First-principles data

Q: What does DFT-PBEsol give for tetragonal PtZnAl4 in I422, No. 97?
A: The electronic density of states near the Fermi level (within about 0.2 eV) is 0.347 states/eV per atom.

Q: What does DFT-PBE give for cubic Au3Al in Pm-3m, No. 221 (keeping the Au3Mg lattice)?
A: The bulk modulus B0 is 112 GPa.

Q: What does DFT-PBEsol give for ZrTaC2 in R-3m (+2.4% uniaxial strain along [0001])?
A: The electronic density of states near the Fermi level (within about 0.2 eV) is 0.287 states/eV per atom, the mean carrier speed at the Fermi energy is 7.253 10⁵ m/s, the E_strained − E_unstrained is 9.056 meV atom⁻¹ and the tension-positive uniaxial stress is 10.51 GPa.

Task: estimate the DFT-r2SCAN result for layered perovskite LiLaNb2O7 in I-4m2, No. 119.
Answer: volume per atom 13.5 A^3/atom

Task: estimate the DFT-PBEsol result for Ag2Ni3SbO8 in R-3m (at 12 GPa).
Answer: magnetic moment 0.21 μB/atom

Q: What does DFT-PBE give for orthorhombic InGaP2 in Pmn21, No. 31 (-2.25% biaxial strain in (001), no Poisson relaxation)?
A: The E_strained − E_unstrained is 11.88 meV atom⁻¹ and the mean in-plane stress σ∥ (positive = tensile) is -3.781 GPa.

Q: What does GFN1-xTB (tight binding) give for Al4PAs3 in Amm2 (remark: without LO-TO splitting)?
A: The highest-frequency Γ mode without LO–TO splitting is 393 cm^-1.

Q: What does MACE-MPA-0 (machine-learned potential) give for In2GaAlSe6 in Cm?
A: The volume per atom is 25.4 A^3/atom.

Q: What does PET-OMat-S (machine-learned potential) give for monoclinic Zr3CN2 in C2/m, No. 12?
A: The volume per atom is 12.4 A^3/atom.

Task: estimate the DFT-HSE06 result for monoclinic Ge4S2SeTe in Pm, No. 6.
Answer: calculated direct gap Eg,dir 1.302 eV

Task: estimate the PET-OMat-S (machine-learned potential) result for trigonal TiW5N6 in P-31m, No. 162.
Answer: G_VRH 233.7 GPa, E_VRH 575.2 GPa, c11 594.2 GPa, c12 255.7 GPa, c13 177.0 GPa and c33 805.3 GPa

Q: What does DFT (LDA) give for rhombohedral WSSe in R3m, No. 160?
A: The E_form is -0.81 eV per atom.

Task: estimate the DFT-PBEsol result for orthorhombic Ge3SiO8 in Pmm2, No. 25 (remark: doubtful: it includes the strain energy of another functional's geometry).
Answer: E_form -2.00 eV per atom

Task: estimate the HSE06@PBE result for GaAl2N3 in P3m1 (-1% biaxial strain in the (11-20) plane).
Answer: calculated direct gap Eg,dir 4.432 eV
Measurements on GaAl2N3 (alloy, P63mc) find a band gap of 4.87 eV (film, optical transmittance and reflectance).

Q: What does rVV10 give for trigonal Ge2SbInTe5 in P3m1, No. 156 (-1.2% biaxial strain parallel to (0001))?
A: The electronic density of states near the Fermi level (within about 0.4 eV) is 0.284 states/eV per atom, the E_strained − E_unstrained is 1.841 meV atom⁻¹ and the mean in-plane stress σ∥ (positive = tensile) is -0.762 GPa.

Q: What does DFT-r2SCAN give for hexagonal LiInAsCl in P-6m2, No. 187?
A: The calculated electronic band gap is 0.00 eV.

Q: What does DFT-PBEsol give for InGa2P3 in I-4m2?
A: The bulk modulus B0 is 78 GPa.

Q: What does DFT-PBE give for orthorhombic NbW2MoS8 in Pmm2, No. 25 (-1% biaxial strain parallel to (010))?
A: The electronic density of states near the Fermi level (within about 0.4 eV) is 0.231 states/eV per atom.

Q: What does DFT-PBE give for hexagonal Ni4GeSi in P-6m2, No. 187 (P = 12 GPa)?
A: The electronic density of states near the Fermi level (within about 0.2 eV) is 0.565 states/eV per atom.

Task: estimate the LAK result for orthorhombic MgScLuO4 in Aem2, No. 39 (P = 6 GPa).
Answer: calculated electronic band gap 4.42 eV

Q: What does DFT-PBEsol give for a two-dimensional (2D) nanosheet of CdBr2 (keeping the CdCl2 lattice)?
A: The valence band maximum below the vacuum level is 6.92 eV.

Q: What does DFT-PBE give for BaSrTi2O6 in Cm?
A: The calculated electronic band gap is 2.16 eV.
In the lab, Ba0.5Sr0.5TiO3 (alloy, Pm-3m) shows an optical gap of 3.05 eV (film, spin-coated at 5500 rpm on Si, annealed at 850 C, Tauc plot from reflectance).

Q: What does SevenNet-l3i5+D3(BJ) (machine-learned potential) give for cubic SrHfO3 in Pm-3m?
A: The E_form is -3.46 eV per atom.
Experiment gives SrHfO3 (monoclinic) a formation enthalpy of -1783.6 kJ/mol (298 K).

Q: What does DFT-PBEsol give for rhombohedral Ta5RuN6 in R3, No. 146 (P = 6 GPa)?
A: The volume per atom is 12.3 A^3/atom.